| compound | symmetry | system | functional | remark | E_vac − E_VBM [eV] | experimental value |
|---|---|---|---|---|---|---|
| Janus SnSSe | - | free-standing 2D crystal, 3 layers thick | LDA | doubtful | 6.0 | - |
| PbSnSe2 | P4/nmm | (100) surface, 4.3 Å film | SCAN | - | 4.9 | - |
| Ag3PS4 | Pmn21 | (100) surface, 3.8 Å film | PBE+D3(BJ) | - | 5.2 | - |
| In6As3SbP2 | P31m | (10-10) surface, 6.4 Å film | AM05 | - | 5.0 | - |
| Mg3H2Cl4 | - | (100)-oriented film, approximately 7 Å thick, indexed in the unit cell of the ordered structure | PBEsol | - | 7.4 | - |
| Mo2WSe3Te3 | - | free-standing 2D crystal | PBEsol | doubtful | 5.5 | - |
| ordered GeS0.5Se0.5 | P21/m, No. 11 | free-standing 2D crystal, 4 layers thick | PBEsol | - | 4.9 | GeS0.5Se0.5 (alloy, Pnma): ionisation energy 5.6 eV (XPS) |
| Mo3S4Te2 | - | neutral S vacancy (site 3 of 4) in a sheet, cell size N_atoms = 27 | HSE06 | doubtful | 4.7 | - |
| (010)-oriented ordered PbS0.25Se0.25Te0.5 surface | C2/m, No. 12 | 11.0 Å slab | r²SCAN | - | 4.6 | - |
| GeBiSbSe4 | - | free-standing 2D crystal | r²SCAN | doubtful | 4.9 | - |
| FePTe3 | C2/m, No. 12 | free-standing 2D crystal, 1-layer slab | rev-vdW-DF2 | - | 4.9 | - |
| (010)-oriented PbTe surface | P63/mmc, No. 194 | 15.5 Å slab | HSE06 | - | 5.0 | PbTe (Fm-3m): ionisation energy 5 eV (photoemission threshold) |
| Sb2SSeTe | R3m, No. 160 | free-standing 2D crystal, 3 layers thick | PBEsol+D3 | doubtful | 4.6 | - |
| (010)-oriented Ge3STe2 surface | Cm, No. 8 | 4.0 Å slab | HSE06 | - | 5.0 | - |
| Na3YCl6 | R-3 | (11-20) surface, 3.5 Å film | PBEsol | - | 6.7 | - |
| Bi2Te2Se | R-3m | sheet, 3 layers | PBE+D3(BJ) | - | 5.0 | - |
| (11-20)-oriented LiNbO3-type LiTaO3 surface | - | 7.7 Å slab | PBEsol | - | 7.0 | - |
| (11-20)-oriented ordered Ga0.5Al0.5N surface | P3m1, No. 156 | 6.3 Å slab | PBE+D4 | - | 5.8 | - |
| ordered PtS0.5Se1.5 | Cm, No. 8 | free-standing 2D crystal, 1-layer slab | LDA | doubtful | 6.2 | - |
| (100)-oriented ZrGeO4 surface | I-4m2, No. 119 | 7.7 Å slab | PBE | - | 6.6 | - |
| cooperite (PtS) | - | (101) surface, 15.1 Å slab | PBEsol | - | 5.4 | - |
| PtSSe | - | free-standing 2D crystal | PBEsol | doubtful | 6.3 | - |
| (10-10)-oriented trigonal Li2ZrF6 surface | - | 12.9 Å slab | LAK | - | 9.4 | - |
| (001)-oriented CdSb4 surface | P21/c, No. 14 | 13.6 Å slab | PBE | - | 4.7 | - |